Simulation summary

Calculations on the (100) surface of intermetallic PtRu2GaAl2 (Cmmm) (6.4-Å-thick slab) with PBE yield a theoretical band gap Eg of 0.0 eV.
With r2SCAN, we obtain for a slab cut parallel to the (11-20) plane of InGaNAs (film thickness ~7 Å, plane indexed on the ordered lattice, Sb replacing the outermost As atoms) a theoretical band gap Eg of 0.2 eV.
With GLLB-SC, we obtain for a freestanding sheet of bismuth telluride Bi2Te3 (R-3m) (2 ML) a theoretical band gap Eg of 1.0 eV. When Bi2Te3 (rhombohedral tetradymite, R-3m) is measured, the band gap is 0.14 eV (film, 10 layers, 300 K, ARPES).
Calculations on ordered Si0.625Ge0.375 (P-43m) with PBE0 yield a theoretical band gap Eg of 1.9 eV.
With PBE+D3(BJ), we obtain for a slab cut parallel to the (11-20) plane of CdSiAs2 (film thickness ~8 Å, plane indexed on the ordered lattice, Sb replacing the outermost As atoms) a theoretical band gap Eg of 0.3 eV.
Calculations on In2AlBO6 (R32) with GW (G0W0@PBE) yield a theoretical band gap Eg of 3.8 eV.
Calculations on beta-BiI (C2/m) with PBE+D3+SOC (remark: doubtful: the gap is so narrow that the bands may be crossed or inverted) yield a theoretical band gap Eg of 0.0 eV. In experiments on it, the band gap is 0.14 eV (ARPES on cleaved).
With vdW-DF-cx, we obtain for NbWSe4 (Cm) a theoretical band gap Eg of 0.0 eV.
Calculations on parascandolaite (KMgF3) with PBE yield a theoretical band gap Eg of 7.0 eV.
Calculations on a freestanding sheet of ordered NbWTe1.5Se2.5 with HSE03 (remark: doubtful: the step to a band edge, which was taken from another method's bands, may not hold here) yield a theoretical band gap Eg of 0.2 eV.
Calculations on ordered Hf0.5Ti0.5N (P4/mmm) with r2SCAN yield a theoretical band gap Eg of 0.0 eV.
With PBEsol, we obtain for the (0001) surface of potassium molybdenum telluride KMo3Te3 (P6_3/m) (6.8-Å-thick slab) a theoretical band gap Eg of 0.0 eV.
With HSE06, we obtain for the (010) surface of anticotunnite Na2S (10.8-Å-thick slab) a theoretical band gap Eg of 2.7 eV.
Calculations on the (110) surface of ordered Sn0.5Ge0.5 (F-43m) (10.8-Å-thick slab passivated with hydrogen) with PBE yield a theoretical band gap Eg of 0.5 eV.
With HSE06@PBE, we obtain for a freestanding sheet of WTeSe (C2/m) (1 layer thick) a theoretical band gap Eg of 1.9 eV.
With HSE06+D3(BJ), we obtain for a freestanding sheet of GeSSe (P3m1) (3 ML) (remark: doubtful: the step to a band edge, which was taken from another method's bands, may not hold here) a theoretical band gap Eg of 0.4 eV.
Calculations on a slab cut parallel to the (110) plane of WGeSi (~14 Å thick, outermost Ge replaced by Pt) with r2SCAN yield a theoretical band gap Eg of 0.0 eV.
With PBEsol, we obtain for the (101) surface of intermetallic Th2Ag (I4/mcm) (4.5-Å-thick slab) a theoretical band gap Eg of 0.0 eV. Experimentally, bulk Th2Ag (I4/mcm) has a band gap of 0 eV (a metal, no gap).
With rev-vdW-DF2, we obtain for the (100) surface of lanthanum palladium antimonide LaPd2Sb2 (P4/nmm) (9.3-Å-thick slab) a theoretical band gap Eg of 0.0 eV. Measurements on bulk LaPd2Sb2 (CaBe2Ge2 type, P4/nmm) find a band gap of 0 eV (a metal, no gap).
With PBE+D3(BJ), we obtain for the (010) surface of BaSeS (Cc) (9.6-Å-thick slab) a theoretical band gap Eg of 1.3 eV.
Calculations on the (100) surface of NbWGe2Si2 (C2/m) (12.2 Å film) with PBEsol yield a theoretical band gap Eg of 0.0 eV.
Calculations on ordered In0.5AlGa0.5Se3 (Cm) with PBE+D3(BJ) yield a theoretical band gap Eg of 0.5 eV.
With PBEsol, we obtain for ordered Rb0.5K0.5Ag4Te1.5Se1.5 (Pmm2) a theoretical band gap Eg of 0.0 eV.
With rSCAN, we obtain for the (11-20) surface of CuInSTe (R3m) (4.2-Å-thick slab) a theoretical band gap Eg of 1.4 eV.
With PW91, we obtain for the (101) surface of ordered W0.5Mo0.5Si2 (P4/mmm) (11.9-Å-thick slab) a theoretical band gap Eg of 0.0 eV.
Calculations on a (110) film of GaP (about 10 Å thick, with As for the outermost P) with PBE0@PBE yield a theoretical band gap Eg of 2.1 eV.
With HSE06, we obtain for the (100) surface of ZrO2 (P42/nmc) (5.4 Å film) a theoretical band gap Eg of 4.0 eV. In experiments on bulk ZrO2 (tetragonal, P42/nmc), the band gap is 5.8 eV.
Calculations on the (010) surface of intermetallic MoPt2 (Immm) (5.9-Å-thick slab) with PBEsol yield a theoretical band gap Eg of 0.0 eV.
Calculations on rock-salt ZnO (Fm-3m) with r2SCAN yield a theoretical band gap Eg of 1.6 eV. Experiment gives ZnO (P63mc) a band gap of 3.37 eV (powder, 10 K, photoluminescence).
With PBE, we obtain for the (001) surface of iridium cobalt silicide IrCoSi2 (P2_1) (9.3-Å-thick slab) a theoretical band gap Eg of 0.0 eV.
Calculations on the calcium indium arsenide CaInAs (R3m) with HSE06 yield a theoretical band gap Eg of 0.0 eV.
With r2SCAN, we obtain for intermetallic FeRu (P4/mmm) a theoretical band gap Eg of 0.0 eV.